{"compound": "monoclinic Ta₆Mo", "space_group": "C2/m, monoclinic", "method": "PET-OMAD-S (machine-learned potential)", "atomic volume [Å³ per atom]": 17.3}
{"compound": "monoclinic Sn₂GeCSi₈", "space_group": "Cm, monoclinic", "method": "DFT-r2SCAN", "atomic volume [Å³ per atom]": 21.8}
{"compound": "Mg2AsBr", "space_group": "P-6m2", "method": "TPSS", "atomic volume [Å³ per atom]": 26.3}
{"compound": "Zr", "space_group": "Cmcm", "lab value": "Zr (Im-3m): volume = 23.72 Å³/atom (diffraction)", "method": "PET-OMAD-S (machine-learned potential)", "atomic volume [Å³ per atom]": 22.5}
{"compound": "CuRh2O4", "space_group": "Fd-3m", "lab value": "CuRh2O4 (I41/amd): volume = 10.76 Å³/atom (295 K, diffraction)", "method": "DFT-PBEsol", "atomic volume [Å³ per atom]": 10.9}
{"compound": "NbSeBr", "space_group": "F-43m", "method": "PET-OMat-S (machine-learned potential)", "atomic volume [Å³ per atom]": 24.9}
{"compound": "HfZrS4", "space_group": "C2/m", "method": "CHGNet 0.3.0+D3(BJ) (machine-learned potential)", "atomic volume [Å³ per atom]": 22.3}
{"compound": "tetragonal ScHfRu₂", "space_group": "P4/mmm, tetragonal", "method": "PET-OMAD-S (machine-learned potential)", "atomic volume [Å³ per atom]": 16.1}
{"compound": "rhombohedral ScGaO₃", "space_group": "R3̄, rhombohedral", "method": "SevenNet-l3i5 (machine-learned potential)", "atomic volume [Å³ per atom]": 11.0}
{"compound": "orthorhombic MgZnSnO₄", "space_group": "Pmc2₁, orthorhombic", "method": "MACE-MPA-0 (machine-learned potential)", "atomic volume [Å³ per atom]": 11.9}
{"compound": "cubic InMo", "space_group": "Pm3̄m, cubic", "method": "DFT-PBE", "atomic volume [Å³ per atom]": 18.2}
{"compound": "trigonal ordered W₀.₅Mo₀.₅N", "space_group": "P3m1, trigonal", "method": "r2SCAN+rVV10", "atomic volume [Å³ per atom]": 11.6}
{"compound": "BSb", "space_group": "F-43m", "method": "r2SCAN+D3(BJ)", "atomic volume [Å³ per atom]": 17.9}
{"compound": "ε-Ag₃Sn", "lab value": "volume = 18.49 Å³/atom (diffraction)", "method": "DFT-PBE", "atomic volume [Å³ per atom]": 19.4}
{"compound": "rhombohedral InAlS₃", "space_group": "R32, rhombohedral", "method": "DFT-PBEsol", "atomic volume [Å³ per atom]": 19.5}
{"compound": "orthorhombic Co₃Ni₂Cu₃Al₈", "space_group": "Pmm2, orthorhombic", "method": "DFT-PBEsol", "atomic volume [Å³ per atom]": 12.0}
{"compound": "rhombohedral PbSnSSe", "space_group": "R3m, rhombohedral", "method": "DFT-PBE", "atomic volume [Å³ per atom]": 27.5}
{"compound": "rhombohedral ordered Ga₀.₅In₀.₅P₀.₅Sb₀.₅", "space_group": "R3m, rhombohedral", "method": "MACE-MPA-0 (machine-learned potential)", "atomic volume [Å³ per atom]": 28.0}
{"compound": "AuIn2", "space_group": "Fm-3m", "lab value": "volume = 22.91 Å³/atom (diffraction)", "method": "PET-MAD-S 1.6 (machine-learned potential)", "atomic volume [Å³ per atom]": 23.7}
{"compound": "AlGa2Nb3N8", "space_group": "Pm", "method": "rev-vdW-DF2", "atomic volume [Å³ per atom]": 13.9}
{"compound": "monoclinic KO₃Cl", "lab value": "volume = 17.05 Å³/atom (diffraction)", "method": "DFT-PBEsol", "atomic volume [Å³ per atom]": 17.4}
{"compound": "defect stannite ZnIn2Se4", "space_group": "I-42m", "lab value": "ZnIn2Se4 (I-4): volume = 26.60 Å³/atom (diffraction)", "method": "PET-MAD-S 1.6+D3(BJ) (machine-learned potential)", "atomic volume [Å³ per atom]": 26.9}
{"compound": "orthorhombic RuNbO₄", "space_group": "F222, orthorhombic", "method": "MACE-MPA-0 (machine-learned potential)", "atomic volume [Å³ per atom]": 12.6}
{"compound": "In3AsSbP", "space_group": "Cmc21", "method": "DFT-PBE", "atomic volume [Å³ per atom]": 25.6}
{"compound": "rhombohedral Ag₃PdZn₄", "space_group": "R3̄m, rhombohedral", "method": "SevenNet-0 (machine-learned potential)", "atomic volume [Å³ per atom]": 16.1}
{"compound": "monoclinic aluminium tantalate", "space_group": "P2/c, monoclinic", "lab value": "AlTaO4 (C2/m): volume = 11.73 Å³/atom (diffraction)", "method": "DFT-PBEsol", "atomic volume [Å³ per atom]": 10.1}
{"compound": "monoclinic ordered LaAl₀.₅Ga₀.₅O₃", "space_group": "C2/m, monoclinic", "method": "PBE+D3", "atomic volume [Å³ per atom]": 11.5}
{"compound": "tetragonal MnCo", "space_group": "P4/mmm, tetragonal", "method": "PET-OMat-S (machine-learned potential)", "atomic volume [Å³ per atom]": 10.7}
{"compound": "tetragonal Mo₂Cr", "space_group": "I4/mmm, tetragonal", "method": "DFT-PBE", "atomic volume [Å³ per atom]": 14.4}
{"compound": "monoclinic manganese phosphorus trisulfide", "space_group": "C2/m, monoclinic", "method": "rVV10", "remark": "not the ground state", "atomic volume [Å³ per atom]": 20.9}
{"compound": "TiO2(B)", "space_group": "C2/m", "lab value": "TiO2 (P42/mnm): volume = 10.39 Å³/atom (diffraction)", "method": "DFT-PBEsol", "atomic volume [Å³ per atom]": 11.8}
{"compound": "orthorhombic zirconium trialuminide", "space_group": "Fmmm, orthorhombic", "lab value": "ZrAl3 (I4/mmm): volume = 17.34 Å³/atom (diffraction)", "method": "DFT-PBEsol", "remark": "doubtful: it relaxed to a cell whose proportions differ from the given one's by over 8%", "atomic volume [Å³ per atom]": 17.1}